Relaxed structures from a DFT study of Ru on Ce's site in CeO2 (Fm-3m)

They can include metastable forms and reference structures, such as a clean host or a free molecule. Learned potentials proposed many of the starting structures, and made any amorphous part.

A periodic cell (Ce19O40Ru, charge -2, atomic moments summing to 1.9 μB), relaxed in r2SCAN with forces of up to 0.27 eV/Å left:
60
Lattice="-2.7188 5.4377 8.1565 8.1565 5.4377 2.7188 -8.1565 5.4377 -2.7188" pbc="T T T"
O -6.695 6.911 -1.242
Ce -2.77 2.768 -0.015
Ce -5.488 5.438 -0.025
Ce -0.006 5.439 -0.003
Ce -2.77 8.109 0.008
O -1.385 4.058 1.338
O -1.391 6.782 1.338
O -4.093 4.075 1.358
O 1.332 4.108 1.362
O 4.047 4.065 1.366
O -6.817 6.794 1.404
O -4.101 6.795 1.361
O 1.339 6.766 1.35
O 4.056 6.819 1.366
O -4.091 9.503 1.378
O -1.322 9.492 1.369
O 1.485 9.409 1.472
Ce 0.045 2.722 2.713
Ce -2.723 5.435 2.721
Ce 2.727 5.439 2.719
Ru 7.126 5.433 2.712
Ce -5.449 8.16 2.731
Ce 0.042 8.157 2.711
Ce -2.756 10.86 2.753
O -1.372 4.083 4.027
O -1.376 6.779 4.031
O -9.405 9.411 3.956
O 1.366 4.069 4.075
O -4.102 6.79 4.075
O 1.369 6.801 4.081
O 4.064 6.808 4.094
O 6.799 6.79 4.069
O -6.757 9.53 4.087
O -4.067 9.516 4.079
O -1.357 9.523 4.078
O 1.348 9.523 4.128
O -4.049 12.234 4.079
O -1.357 12.234 4.062
Ce -2.669 8.14 5.443
Ce -5.421 10.88 5.431
Ce -0.01 10.874 5.445
Ce -2.664 13.609 5.433
Ce -0.02 5.439 5.457
Ce 2.713 8.153 5.451
O -1.218 6.901 6.678
O -4.041 6.822 6.788
O 1.417 6.794 6.807
O -6.761 9.538 6.787
O -4.081 9.524 6.799
O -1.372 9.545 6.812
O 1.35 9.521 6.805
O 4.064 9.519 6.809
O -6.767 12.217 6.791
O -1.382 12.213 6.791
O 1.342 12.241 6.803
O -4.078 12.259 6.794
Ce 2.668 10.89 8.134
Ce -0.034 8.123 8.155
Ce -0.038 13.631 8.154
O 4.078 9.516 9.517

A periodic cell (Ce19O40Ru), relaxed in r2SCAN with forces of up to 0.15 eV/Å left:
60
Lattice="-2.7188 5.4377 8.1565 8.1565 5.4377 2.7188 -8.1565 5.4377 -2.7188" pbc="T T T"
O -6.897 6.709 -1.454
O -4.119 4.072 -1.358
O -4.119 6.804 -1.359
Ce -2.7 2.683 0.007
Ce -5.465 5.438 -0.04
Ce -0.013 5.438 0.001
Ce -2.7 8.193 0.007
O -6.802 6.798 1.32
O -1.28 9.603 1.274
O 1.26 9.604 1.264
O -4.081 4.076 1.378
O -1.364 4.062 1.372
O 1.361 4.063 1.352
O -4.081 6.801 1.378
O -1.364 6.813 1.372
O 1.361 6.814 1.352
O -4.053 9.516 1.368
Ce -0.007 2.681 2.686
Ce -2.74 5.438 2.724
Ce 2.712 5.438 2.731
Ru 8.139 5.439 2.719
Ce -5.451 8.158 2.719
Ce -0.006 8.195 2.685
Ce -2.693 10.875 2.703
O 6.878 6.709 3.992
O 1.355 9.516 4.04
O -1.371 4.072 4.105
O 1.362 4.075 4.068
O -4.099 6.798 4.116
O -1.371 6.804 4.106
O 1.363 6.801 4.067
O 4.105 6.798 4.087
O -6.849 9.517 4.069
O -4.108 9.513 4.089
O -1.373 9.51 4.052
O -4.109 12.238 4.089
O -1.374 12.243 4.051
O -9.623 9.604 4.163
Ce 2.706 8.156 5.438
Ce -5.459 10.875 5.428
Ce -0.003 10.876 5.431
Ce -0.054 5.438 5.454
Ce -2.739 8.119 5.471
Ce -2.739 13.633 5.47
O 1.307 6.797 6.788
O -4.103 9.501 6.804
O -1.38 9.501 6.785
O 1.336 9.513 6.779
O 4.058 9.516 6.835
O 1.336 12.239 6.78
O -4.104 12.25 6.804
O -1.38 12.251 6.785
O -4.008 6.711 6.892
O -1.468 6.709 6.884
Ce -0.045 8.118 8.149
Ce -0.045 13.634 8.149
Ce 2.722 10.876 8.195
O 1.374 9.51 9.515
O 1.374 12.241 9.514
O 4.148 9.603 9.609

A periodic cell (Ce19O40Ru, charge +2, atomic moments summing to 1.8 μB), relaxed in r2SCAN with forces of up to 0.19 eV/Å left:
60
Lattice="-2.7188 5.4377 8.1565 8.1565 5.4377 2.7188 -8.1565 5.4377 -2.7188" pbc="T T T"
O -7.088 6.499 -1.578
O -4.2 6.8 -1.357
Ce -2.763 8.117 -0.083
Ce -5.418 5.37 0.031
Ce -2.716 2.75 0.082
O -0.952 9.948 0.957
O 1.315 3.909 1.339
O -4.078 4.068 1.346
O 3.983 4.08 1.342
O -6.798 6.838 1.256
O -1.339 7.014 1.336
O -3.934 9.491 1.349
O -1.361 4.263 1.411
O 1.411 6.652 1.362
O -4.082 6.772 1.406
O 1.6 9.3 1.534
Ce 2.744 5.395 2.725
Ce -5.432 8.16 2.718
Ce 0.089 8.16 2.696
Ce -2.726 10.956 2.706
Ce -0.076 2.777 2.786
Ce -2.713 5.501 2.753
O -1.374 9.525 3.921
O 1.403 4.116 4.1
O -1.326 6.822 4.068
O 1.345 6.816 4.074
O 4.016 6.77 4.069
O -6.916 9.487 4.085
O -4.115 9.541 4.069
O 1.35 9.551 4.143
O -4.085 12.246 4.072
O -1.346 4.087 4.214
O -4.065 6.832 4.194
O -1.382 12.232 4.159
O 6.613 7.071 4.294
O -9.82 9.757 4.371
Ce 0.02 5.495 5.431
Ce -2.666 8.204 5.383
Ce 2.714 8.158 5.435
Ce -5.461 10.822 5.43
Ce 0.004 10.928 5.415
Ce -2.806 13.557 5.438
O -1.336 9.586 6.723
O 4.09 9.551 6.718
O -1.36 6.828 6.79
O 1.362 6.777 6.789
O -4.027 9.333 6.808
O -6.699 9.524 6.813
O 1.357 9.491 6.818
O -4.124 12.07 6.798
O 1.38 12.202 6.753
O -1.372 12.366 6.835
O -3.848 6.464 7.103
Ru -2.586 5.562 8.043
Ce -0.014 8.166 8.107
Ce 2.699 10.789 8.126
Ce -2.711 10.869 8.152
Ce 0.06 13.528 8.235
O 3.851 9.259 9.295
O 1.487 12.235 9.504

A periodic cell (Ce19O40Ru, charge +4), relaxed in r2SCAN with forces of up to 0.16 eV/Å left:
60
Lattice="-2.7188 5.4377 8.1565 8.1565 5.4377 2.7188 -8.1565 5.4377 -2.7188" pbc="T T T"
O -7.156 6.424 -1.723
O -4.264 6.772 -1.35
O -4.019 4.051 -1.31
Ce -2.809 8.064 -0.087
Ce -2.718 2.767 0.109
Ce -5.412 5.341 0.053
O -1.009 9.881 1.02
O -6.819 6.826 1.204
O 1.316 3.876 1.332
O -1.333 6.999 1.314
O -3.926 9.487 1.334
O -4.068 4.074 1.377
O -1.366 4.229 1.444
O 1.446 6.648 1.373
O -4.096 6.765 1.419
O 1.48 9.367 1.433
Ce 2.778 5.373 2.719
Ce 0.105 8.111 2.715
Ce -5.437 8.161 2.719
Ce -2.776 10.973 2.746
Ce -0.093 2.812 2.811
Ce -2.715 5.501 2.775
O -1.365 9.544 3.895
O -1.311 6.825 4.018
O 1.417 4.112 4.095
O 1.374 6.807 4.069
O 4.043 6.786 4.081
O -6.949 9.488 4.103
O -4.136 9.549 4.06
O 1.362 9.53 4.11
O -4.09 12.244 4.09
O -1.405 12.261 4.141
O -4.053 6.825 4.229
O 6.713 6.951 4.208
O -1.35 4.104 4.263
O -9.861 9.877 4.422
Ce -2.628 8.255 5.346
Ce 0.059 5.535 5.413
Ce 2.72 8.16 5.441
Ce -5.493 10.808 5.439
Ce 0.002 10.942 5.386
Ce -2.821 13.549 5.443
O -1.279 6.947 6.669
O -1.348 9.663 6.712
O 1.382 12.206 6.739
O 1.396 6.783 6.796
O -4.031 9.317 6.826
O 1.349 9.509 6.783
O 4.078 9.53 6.773
O -4.168 12.094 6.786
O -1.384 12.435 6.844
O -3.727 6.437 7.156
Ce 0 8.202 8.049
Ce 2.691 10.781 8.1
Ru -2.723 16.297 8.149
Ce -2.717 10.88 8.154
Ce 0.094 13.499 8.248
O 3.972 9.386 9.454
O 1.307 9.487 9.468
O 1.547 12.208 9.508

A periodic cell (Ce19O40Ru, charge -4), relaxed in r2SCAN with forces of up to 0.19 eV/Å left:
60
Lattice="-2.7188 5.4377 8.1565 8.1565 5.4377 2.7188 -8.1565 5.4377 -2.7188" pbc="T T T"
O -6.672 6.903 -1.22
Ce -2.702 2.704 0.029
Ce -5.464 5.438 -0.028
Ce -2.702 8.171 0.029
O -1.357 4.109 1.328
O -1.356 6.767 1.328
O -4.085 4.075 1.35
O 1.338 4.106 1.357
O 4.05 4.079 1.384
O -6.802 6.78 1.421
O -4.084 6.799 1.351
O 1.338 6.769 1.358
O 4.05 6.797 1.384
O -4.13 9.526 1.353
O -1.482 9.406 1.489
O 1.485 9.409 1.498
Ce -0.004 2.67 2.684
Ce -2.714 5.437 2.741
Ce 2.698 5.437 2.719
Ce -5.448 8.159 2.718
Ce -0.004 8.204 2.685
Ce -2.681 10.876 2.683
O -1.351 4.052 4.015
O -4.102 6.813 4.029
O -1.351 6.823 4.016
O 1.35 4.064 4.068
O 1.35 6.811 4.068
O 4.026 6.786 4.071
O -9.459 9.469 4.083
O -6.774 9.521 4.074
O -4.066 9.518 4.06
O -1.337 9.54 4.128
O 1.354 9.532 4.14
O -4.066 12.231 4.059
O -1.336 12.21 4.129
O 6.673 6.908 4.209
Ce -0.009 5.437 5.415
Ce -2.709 8.156 5.43
Ce 2.709 8.153 5.436
Ce -5.417 10.875 5.433
Ce -2.709 13.594 5.429
Ce -0.001 10.876 5.479
O 4.055 9.5 6.748
Ru -2.717 5.436 6.843
O -4.125 6.846 6.807
O -1.304 6.841 6.804
O 1.381 6.792 6.793
O -6.744 9.533 6.78
O -4.061 9.528 6.782
O -1.353 9.522 6.824
O 1.359 9.507 6.823
O -6.744 12.217 6.779
O -4.061 12.221 6.783
O -1.353 12.227 6.824
O 1.359 12.243 6.823
Ce -2.72 10.875 8.148
Ce -0.013 8.133 8.2
Ce 2.717 10.876 8.162
Ce -0.012 13.617 8.201
O 4.03 9.465 9.524

A periodic cell (Ce19O40Ru, charge -3, atomic moments summing to 1 μB), relaxed in r2SCAN with forces of up to 0.27 eV/Å left:
60
Lattice="-2.7188 5.4377 8.1565 8.1565 5.4377 2.7188 -8.1565 5.4377 -2.7188" pbc="T T T"
O -6.684 6.912 -1.242
Ce -2.759 2.756 -0.015
Ce -5.484 5.439 -0.03
Ce -0.004 5.435 0
Ce -2.752 8.13 -0.005
O -4.09 4.082 1.346
O -1.385 4.069 1.339
O -1.38 6.767 1.343
O 1.33 4.108 1.364
O 4.034 4.076 1.351
O -6.813 6.792 1.4
O -4.101 6.792 1.366
O 1.342 6.767 1.351
O 4.053 6.823 1.352
O -4.115 9.506 1.378
O -1.321 9.465 1.397
O 1.49 9.407 1.472
Ce 0.034 2.713 2.709
Ce -2.728 5.433 2.718
Ce 2.736 5.441 2.714
Ru 7.065 5.422 2.732
Ce -5.448 8.156 2.728
Ce 0.041 8.159 2.717
Ce -2.734 10.87 2.74
O -1.374 4.089 4.027
O -1.38 6.779 4.031
O -9.396 9.411 3.958
O 1.357 4.072 4.078
O -4.099 6.793 4.076
O 1.363 6.795 4.084
O 4.048 6.817 4.085
O 6.801 6.816 4.081
O -6.752 9.533 4.083
O -4.069 9.508 4.084
O -1.349 9.518 4.105
O 1.352 9.524 4.127
O -4.061 12.246 4.082
O -1.347 12.238 4.087
Ce 2.718 8.161 5.444
Ce -5.419 10.88 5.433
Ce -0.003 10.874 5.446
Ce -2.675 13.618 5.438
Ce -0.025 5.439 5.462
Ce -2.676 8.132 5.452
O -1.219 6.903 6.679
O -4.058 6.817 6.78
O 1.418 6.793 6.8
O -6.754 9.538 6.784
O -4.074 9.516 6.798
O -1.369 9.545 6.819
O 1.348 9.517 6.801
O 4.059 9.523 6.793
O -6.769 12.211 6.779
O -4.062 12.238 6.791
O -1.372 12.213 6.804
O 1.344 12.243 6.802
Ce 2.675 10.886 8.128
Ce -0.029 8.12 8.158
Ce -0.033 13.638 8.157
O 4.077 9.512 9.492

A periodic cell (Ce19O40Ru, charge -1, atomic moments summing to 2.9 μB), relaxed in r2SCAN with forces of up to 0.23 eV/Å left:
60
Lattice="-2.7188 5.4377 8.1565 8.1565 5.4377 2.7188 -8.1565 5.4377 -2.7188" pbc="T T T"
O -6.699 6.905 -1.248
Ce -2.777 2.774 -0.006
Ce -5.491 5.436 -0.025
Ce -2.775 8.102 -0.003
O -1.387 4.068 1.34
O -1.387 6.807 1.339
O -1.342 9.525 1.347
O -4.097 4.076 1.364
O 1.338 4.108 1.355
O 4.064 4.066 1.363
O -6.818 6.795 1.404
O -4.098 6.799 1.361
O 1.337 6.767 1.354
O 4.065 6.809 1.363
O -4.082 9.509 1.375
O 1.456 9.41 1.47
Ce 0.05 2.724 2.712
Ce -2.725 5.44 2.719
Ce 2.725 5.44 2.715
Ru 7.236 5.439 2.718
Ce -5.443 8.158 2.732
Ce 0.05 8.152 2.713
Ce -2.765 10.873 2.765
O -1.373 4.087 4.031
O -1.373 6.789 4.03
O -9.406 9.416 3.962
O 1.37 4.073 4.075
O -4.099 6.791 4.097
O 1.37 6.802 4.074
O 4.076 6.805 4.096
O 6.813 6.788 4.067
O -6.753 9.523 4.086
O -4.058 9.517 4.081
O -1.36 9.518 4.062
O 1.339 9.519 4.123
O -4.057 12.235 4.079
O -1.361 12.236 4.063
Ce -2.66 8.145 5.435
Ce 2.707 8.155 5.45
Ce -5.427 10.875 5.437
Ce -0.009 10.873 5.442
Ce -2.662 13.608 5.438
Ce -0.024 5.442 5.462
O -1.252 6.898 6.682
O -4.065 6.786 6.806
O 1.405 6.789 6.808
O -6.77 9.535 6.794
O -4.082 9.498 6.796
O -1.379 9.54 6.796
O 1.347 9.519 6.807
O 4.057 9.521 6.814
O -6.77 12.217 6.795
O -1.378 12.213 6.794
O 1.346 12.233 6.805
O -4.082 12.254 6.796
Ce 2.653 10.876 8.115
Ce -0.039 8.117 8.153
Ce -2.73 10.876 8.151
Ce -0.038 13.634 8.159
O 4.091 9.53 9.524

A periodic cell (Ce19O40Ru, charge +1, atomic moments summing to 2.8 μB), relaxed in r2SCAN with forces of up to 0.20 eV/Å left:
60
Lattice="-2.7188 5.4377 8.1565 8.1565 5.4377 2.7188 -8.1565 5.4377 -2.7188" pbc="T T T"
O -6.848 6.445 -1.421
O -4.102 6.828 -1.357
Ce -2.721 8.135 -0.056
Ru 0.001 0.301 0.001
Ce -2.714 2.724 -0.001
Ce -5.401 5.379 0.028
Ce 0.001 5.42 0.001
O -1.012 9.861 1.015
O -1.213 1.503 1.234
O 1.317 3.919 1.349
O -4.074 4.044 1.325
O 1.365 6.631 1.341
O -6.797 6.846 1.329
O 3.971 4.108 1.388
O -1.375 4.181 1.425
O -4.075 6.776 1.388
O -1.351 6.95 1.382
O -3.945 9.5 1.374
O 1.635 9.208 1.624
Ce 2.737 5.423 2.734
Ce -2.717 5.483 2.732
Ce -5.435 8.159 2.72
Ce 0.079 8.154 2.717
Ce -2.683 10.906 2.676
Ce -0.002 2.749 2.764
O -1.389 9.512 3.932
O -1.384 12.238 4.017
O 1.403 4.116 4.089
O -4.076 6.847 4.114
O -1.332 6.8 4.143
O 1.385 6.816 4.081
O 4.143 6.779 4.086
O -6.928 9.5 4.064
O -4.118 9.555 4.07
O -4.1 12.255 4.076
O -1.327 4.075 4.224
O 1.338 9.557 4.18
O -9.862 9.863 4.422
Ce -2.714 8.188 5.392
Ce 2.719 8.163 5.439
Ce -5.453 10.861 5.423
Ce 0 10.919 5.426
Ce -2.795 13.592 5.441
Ce -0.032 5.47 5.481
O -1.343 9.618 6.733
O 4.102 9.558 6.696
O 1.296 6.779 6.79
O -4.034 9.352 6.807
O -6.689 9.548 6.77
O 1.356 9.48 6.833
O -4.08 12.065 6.818
O 1.358 12.213 6.77
O -1.365 12.388 6.777
O -4.024 6.433 6.865
O -1.507 6.94 6.926
Ce 2.682 10.814 8.129
Ce -0.005 8.159 8.161
Ce 0.005 13.574 8.215
O 3.801 9.202 9.248
O 1.388 12.266 9.515

A periodic cell (Ce19O40Ru, charge +3, atomic moments summing to 0.9 μB), relaxed in r2SCAN with forces of up to 0.25 eV/Å left:
60
Lattice="-2.7188 5.4377 8.1565 8.1565 5.4377 2.7188 -8.1565 5.4377 -2.7188" pbc="T T T"
O -7.229 6.389 -1.799
O -4.078 4.048 -1.306
O -4.276 6.77 -1.339
Ce -2.799 8.061 -0.053
Ce -5.46 5.356 0.016
Ce 0.003 5.438 0.001
Ce -2.712 2.758 0.111
O -6.816 6.822 1.2
O -1.135 9.913 1.156
O 1.354 3.884 1.346
O -1.337 6.988 1.303
O 1.356 9.356 1.316
O -3.963 9.474 1.341
O -4.074 4.072 1.382
O -1.353 4.264 1.415
O 1.444 6.651 1.382
O -4.102 6.756 1.411
Ce 2.772 5.375 2.715
Ce 0.071 8.118 2.709
Ce -5.435 8.155 2.718
Ce -0.09 2.811 2.785
Ce -2.725 5.482 2.766
Ce -2.772 10.981 2.756
O -1.368 9.524 3.939
O -1.339 6.798 3.97
O 1.415 4.116 4.097
O 1.353 6.819 4.073
O 4 6.769 4.068
O -6.913 9.478 4.102
O 1.37 9.528 4.064
O -4.133 9.555 4.065
O -4.062 12.26 4.086
O -1.347 4.087 4.217
O -4.06 6.828 4.229
O -1.375 12.234 4.191
O 6.577 7.088 4.348
O -9.737 9.912 4.288
Ce 0.058 5.545 5.403
Ce -2.624 8.245 5.376
Ce 2.722 8.162 5.44
Ce -5.485 10.818 5.445
Ce 0.011 10.915 5.394
Ce -2.776 13.557 5.449
O -1.131 7.089 6.531
O -1.363 9.701 6.743
O 1.385 12.2 6.747
O 1.446 6.771 6.809
O -4.064 9.329 6.814
O 1.36 9.513 6.78
O 4.071 9.531 6.826
O -4.165 12.101 6.779
O -1.381 12.427 6.857
O -3.693 6.406 7.185
Ce -0.001 8.198 8.048
Ce 2.74 10.806 8.14
Ru -2.746 16.079 8.13
Ce 0.074 13.504 8.224
O 1.377 9.485 9.464
O 1.547 12.209 9.498
O 4.11 9.368 9.588

A periodic cell (Ce19O40Ru, charge +4), relaxed in r2SCAN with forces of up to 0.14 eV/Å left:
60
Lattice="-2.7188 5.4377 8.1565 8.1565 5.4377 2.7188 -8.1565 5.4377 -2.7188" pbc="T T T"
O -4.253 4.094 -1.348
O -4.026 6.809 -1.315
O -6.626 7.034 -1.181
Ce -2.819 2.823 -0.084
Ce -0.011 5.446 0.002
Ce -5.431 5.542 0.07
Ce -2.742 8.109 0.107
O 1.089 9.812 1.062
O -1.348 3.839 1.343
O 3.979 6.816 1.327
O 1.301 6.996 1.333
O -4.114 4.119 1.415
O 1.421 4.253 1.37
O -1.382 6.624 1.431
O -6.824 6.789 1.441
O -4.092 6.81 1.384
O -4.149 9.529 1.364
O -1.512 9.308 1.541
Ce 0.092 2.776 2.743
Ce 2.756 5.495 2.726
Ce -5.461 8.155 2.734
Ce -2.794 10.763 2.744
Ce -2.732 5.375 2.776
Ce -0.11 8.083 2.804
O 7.388 6.211 3.494
O 1.317 9.5 3.937
O -1.399 12.213 3.864
O -4.088 6.765 4.044
O -1.329 4.055 4.087
O 1.354 4.096 4.08
O 1.405 6.782 4.104
O 4.247 6.819 4.059
O -9.552 9.46 4.052
O -6.84 9.534 4.077
O -4.134 9.503 4.095
O -4.149 12.196 4.065
O -1.357 6.781 4.239
O -1.425 9.502 4.165
Ru -10.665 10.635 5.206
Ce -2.695 13.477 5.325
Ce 0.061 5.399 5.4
Ce -2.843 8.209 5.448
Ce 2.707 8.174 5.444
Ce -0.019 10.822 5.396
Ce -5.512 10.937 5.447
O -4.282 7.021 6.671
O 1.36 9.562 6.745
O -1.359 12.145 6.701
O 1.217 6.842 6.81
O -4.163 9.688 6.803
O 1.338 12.256 6.822
O -4.052 12.422 6.809
O -1.401 9.34 6.852
O 4.08 9.471 6.921
O -1.634 6.483 7.091
Ce 2.679 10.968 8.113
Ce 0 13.536 8.105
Ce 0.067 8.258 8.257
O 1.517 9.54 9.517
O 4.339 9.815 9.784

A periodic cell (Ce19O40Ru, charge +4), relaxed in r2SCAN with forces of up to 0.12 eV/Å left:
60
Lattice="-2.7188 5.4377 8.1565 8.1565 5.4377 2.7188 -8.1565 5.4377 -2.7188" pbc="T T T"
O -4.232 4.101 -1.328
O -3.967 6.811 -1.303
O -6.565 7.046 -1.17
Ce -2.785 2.821 -0.072
Ce 0.019 5.443 0.024
Ru 0.018 10.688 0.023
Ce -5.375 5.548 0.093
Ce -2.693 8.108 0.106
O 1.12 9.879 1.112
O 4.002 6.811 1.35
O -1.313 3.877 1.355
O -4.076 4.118 1.446
O 1.453 4.261 1.38
O -6.787 6.783 1.446
O -4.055 6.817 1.387
O 1.321 7 1.357
O -1.305 9.405 1.388
O -4.047 9.529 1.394
O -1.361 6.662 1.481
Ce 0.134 2.775 2.746
Ce 2.791 5.498 2.747
Ce -5.42 8.167 2.742
Ce -2.698 5.376 2.804
Ce -0.053 8.06 2.833
Ce -2.743 10.798 2.752
O 7.252 6.407 3.671
O -1.355 12.207 3.896
O -4.054 6.783 4.039
O 1.356 9.493 3.96
O -1.284 4.048 4.094
O 1.406 4.084 4.095
O 1.44 6.771 4.126
O 4.263 6.825 4.082
O -9.538 9.405 4.099
O -6.793 9.528 4.093
O -4.091 9.522 4.108
O -1.398 9.487 4.113
O -4.12 12.209 4.08
O -1.328 6.767 4.311
Ce 0.016 10.815 5.401
Ce -2.629 13.498 5.37
Ce 0.061 5.36 5.453
Ce -2.816 8.213 5.456
Ce 2.737 8.164 5.464
Ce -5.473 10.937 5.457
O -4.272 7.042 6.656
O -1.322 12.1 6.721
O 1.212 6.825 6.842
O -1.369 9.314 6.848
O 1.392 9.557 6.757
O -4.135 9.696 6.822
O 1.371 12.257 6.817
O -4.002 12.437 6.847
O 4.119 9.492 6.965
O -1.772 6.408 7.252
Ce 2.691 10.986 8.111
Ce 0.009 13.546 8.098
Ce 0.103 8.261 8.276
O 1.551 9.538 9.532
O 4.352 9.88 9.811

A periodic cell (Ce19O40Ru, charge +3, atomic moments summing to 0.9 μB), relaxed in r2SCAN with forces of up to 0.23 eV/Å left:
60
Lattice="-2.7188 5.4377 8.1565 8.1565 5.4377 2.7188 -8.1565 5.4377 -2.7188" pbc="T T T"
O -7.051 6.422 -1.592
O -4.231 6.787 -1.348
Ce -2.797 8.069 -0.081
Ce 0.001 5.431 0.003
Ce -2.719 2.763 0.092
Ce -5.408 5.333 0.065
O -0.87 9.969 0.872
O -6.819 6.828 1.231
O 1.298 3.873 1.336
O 3.968 4.073 1.344
O -3.908 9.492 1.347
O -4.076 4.058 1.368
O -1.375 4.254 1.437
O 1.418 6.614 1.364
O -4.099 6.76 1.419
O -1.344 7.017 1.351
O 1.604 9.248 1.572
Ce 2.759 5.388 2.735
Ce 0.104 8.116 2.728
Ce -5.44 8.153 2.724
Ce -2.751 10.974 2.723
Ce -0.086 2.802 2.807
Ce -2.721 5.504 2.773
O -1.379 9.541 3.871
O 1.413 4.111 4.108
O -1.317 6.825 4.091
O 1.366 6.801 4.08
O 4.046 6.779 4.087
O -6.94 9.482 4.094
O -4.134 9.554 4.065
O -4.108 12.249 4.088
O -1.408 12.254 4.136
O -4.066 6.843 4.205
O 6.714 7.008 4.205
O 1.346 9.54 4.167
O -1.349 4.1 4.252
O -9.837 9.853 4.401
Ce 0.03 5.498 5.436
Ce 2.711 8.155 5.447
Ce -2.669 8.251 5.352
Ce -5.484 10.821 5.436
Ce -0.003 10.935 5.398
Ce -2.827 13.552 5.45
O -1.343 9.629 6.705
O 4.085 9.552 6.736
O 1.373 12.196 6.746
O 1.335 6.777 6.794
O -1.408 6.892 6.815
O -4.025 9.316 6.817
O -6.699 9.517 6.825
O 1.349 9.489 6.82
O -4.142 12.051 6.809
O -1.381 12.412 6.837
O -3.853 6.423 7.053
Ru -2.609 5.643 8.046
Ce -0.007 8.197 8.102
Ce 2.679 10.773 8.111
Ce 0.069 13.507 8.251
O 3.828 9.245 9.321
O 1.507 12.224 9.514

A periodic cell (Ce19O40Ru, charge +3, atomic moments summing to 0.9 μB), relaxed in r2SCAN with forces of up to 0.13 eV/Å left:
60
Lattice="-2.7188 5.4377 8.1565 8.1565 5.4377 2.7188 -8.1565 5.4377 -2.7188" pbc="T T T"
Ru -8.089 5.517 -2.496
O -4.231 4.107 -1.328
O -6.805 6.816 -1.272
O -4.067 6.838 -1.299
Ce -2.801 2.816 -0.076
Ce 0.003 5.441 0.036
Ce -5.41 5.518 0.08
Ce -2.693 8.163 0.115
O 1.121 9.772 1.01
O -1.327 3.921 1.332
O -4.097 4.119 1.434
O 1.456 4.163 1.407
O -6.778 6.79 1.411
O -4.058 6.824 1.368
O 3.987 6.803 1.352
O 1.314 6.953 1.37
O -4.09 9.541 1.383
O -1.368 6.701 1.458
O -1.389 9.439 1.541
Ce 0.077 2.76 2.749
Ce 2.769 5.495 2.747
Ce -5.424 8.163 2.736
Ce -2.717 5.398 2.774
Ce -0.07 8.08 2.83
Ce -2.757 10.805 2.775
O 7.023 6.553 3.733
O -9.308 9.239 3.857
O -1.355 12.229 3.95
O -1.328 4.079 4.001
O -4.061 6.776 4.024
O 1.348 9.491 3.973
O 1.367 4.069 4.099
O 1.422 6.768 4.124
O 4.214 6.838 4.09
O -6.722 9.548 4.111
O -4.073 9.509 4.107
O -4.126 12.21 4.091
O -1.389 9.505 4.18
O -1.337 6.787 4.265
Ce 0.041 5.343 5.443
Ce 0.008 10.814 5.425
Ce -2.626 13.529 5.384
Ce -2.813 8.195 5.46
Ce 2.725 8.161 5.467
Ce -5.483 10.946 5.462
O -4.32 7.083 6.614
O 1.22 6.833 6.841
O 1.371 9.542 6.774
O -4.136 9.725 6.817
O -1.36 12.045 6.759
O 1.367 12.242 6.805
O -1.374 9.302 6.877
O -4.049 12.489 6.852
O 4.095 9.489 6.967
O -1.702 6.423 7.161
Ce 2.716 10.97 8.135
Ce 0.012 13.539 8.071
Ce 0.066 8.219 8.249
O 1.556 9.541 9.529
O 4.522 9.999 9.95

A periodic cell (Ce19O40Ru, charge +2, atomic moments summing to 1.8 μB), relaxed in r2SCAN:
60
Lattice="-2.7188 5.4377 8.1565 8.1565 5.4377 2.7188 -8.1565 5.4377 -2.7188" pbc="T T T"
O -4.208 4.074 -1.33
O -6.556 7.082 -1.095
Ce -2.793 2.775 -0.054
Ce -0.032 5.45 0.021
Ru -0.031 10.663 0.023
Ce -5.433 5.523 0.06
Ce -2.734 8.141 0.066
O 1.142 9.851 1.184
O -1.377 3.913 1.376
O -4.118 4.111 1.424
O 1.365 4.248 1.37
O -4.107 6.823 1.357
O 3.939 6.788 1.383
O 1.276 6.973 1.362
O -1.348 9.394 1.367
O -4.089 9.535 1.389
O -1.408 6.684 1.456
O -6.842 6.761 1.47
Ce 0.061 2.741 2.74
Ce -5.468 8.156 2.74
Ce -2.747 10.816 2.722
Ce -2.748 5.385 2.771
Ce 2.716 5.478 2.752
Ce -0.074 8.103 2.795
O 7.158 6.457 3.717
O -1.41 12.223 3.935
O -4.094 6.763 4.012
O 1.323 9.476 4.007
O -1.354 4.064 4.109
O 1.345 4.067 4.1
O 1.38 6.766 4.116
O 4.195 6.821 4.1
O -9.584 9.391 4.111
O -6.845 9.537 4.092
O -4.123 9.504 4.1
O -1.424 9.499 4.089
O -4.156 12.204 4.084
O -1.367 6.785 4.267
Ce -0.03 10.822 5.428
Ce -5.492 10.914 5.448
Ce -2.702 13.542 5.403
Ce -0.03 5.379 5.477
Ce -2.84 8.179 5.461
Ce 2.689 8.158 5.46
O -4.377 7.08 6.58
O -1.371 12.119 6.744
O 1.184 6.822 6.821
O -1.402 9.35 6.823
O 1.338 9.549 6.776
O -4.145 9.684 6.828
O -6.718 12.224 6.816
O 1.327 12.262 6.84
O -4.053 12.411 6.836
O 4.055 9.478 6.913
O -1.778 6.454 7.207
Ce 2.652 10.963 8.14
Ce -0.043 13.578 8.131
Ce 0.013 8.213 8.255
O 1.429 9.512 9.529
O 4.238 9.851 9.732
